Simulation summary

- ordered In0.5Al0.5Te (space group Cm, monoclinic): SevenNet-l3i5 (machine-learned potential) formation energy from the elements -0.36 eV per atom
- In2MnZnF6 (space group Fm-3m), -1% uniaxial strain along [110]: r2SCAN maximum local spin moment 4.426 μB, μ_orb of the most magnetic element 0.002 μB, strain energy E_s 0.275 meV/atom, σ (uniaxial, tension positive) -0.639 GPa
- W2TiS5Te (space group Cm, monoclinic), +1% biaxial strain in the (001) plane, other dimensions held: r²SCAN+D3(BJ) strain energy E_s 1.644 meV/atom, mean in-plane normal stress in the tension-positive convention 1.467 GPa
- CdSiO3 (space group P21/c): HSEsol calculated smallest direct gap 4.342 eV; vs experiment: band gap = 5.1 eV (powder, 10 K, synchrotron UV-VUV luminescence excitation edge)
- L12 VIr3, at 2 GPa: PBEsol bulk modulus 367 GPa
- Hf2Zr2S5Se3 (space group Pm, monoclinic), +4.5% shear strain between [100] and [010]: HSE06+D3(BJ) calculated smallest direct gap 1.242 eV
- Hf3C2N (space group P-3m1): optPBE-vdW calculated bandgap energy 0.00 eV
- La3Pd4Cd4 intermetallic (space group Immm, orthorhombic): PBEsol Debye temperature from elastic constants 182.6 K
- Ti3HfCN3 (space group P4/mmm, tetragonal), +4.5% uniaxial strain along [110], other dimensions held: PBEsol near-Fermi-level density of states (DOS, window half-width ≈ 0.2 eV) 0.398 states/eV per atom, strain energy E_s 31.75 meV/atom, σ (uniaxial, tension positive) 21.08 GPa
- CrAu5 intermetallic (space group Cmmm, orthorhombic), -3.6% uniaxial strain along [010]: TM net magnetic moment μ 0.70 μB/atom
- Li2MnSiSe4 (space group I-42m, tetragonal): PBEsol m_e* 1.72 m_e
- RbKHfCl6 (rubidium potassium hafnium chloride) (space group I-4, tetragonal): PBEsol bulk modulus 11 GPa
- Ni3Pb intermetallic (space group Pm-3m, cubic), on the lattice of Pd3Pb: PBEsol maximum local spin moment 0.000 μB
- lithium azide (space group R-3m, rhombohedral), +2.25% shear strain between [0001] and [1-100]: HSE06 calculated smallest direct gap 5.408 eV
- MnPbTeO6 (space group P312, trigonal): PET-OMat-S (machine-learned potential) (remark: not the ground state) elastic stiffness c44 38.24 GPa, ν_H 0.299, longitudinal wave speed c_L in a polycrystal 5.053 km/s, transverse wave speed c_T in a polycrystalline solid 2.707 km/s, Debye temperature from elastic constants 372.1 K
- LuCr2Ga2 intermetallic (space group I4/mmm, tetragonal): PBEsol+DMFT largest paramagnetic-state d-shell local moment at long times 0.735 μB, maximum short-time (τ = 0) d-shell moment 2.246 μB, m*/m_band 1.647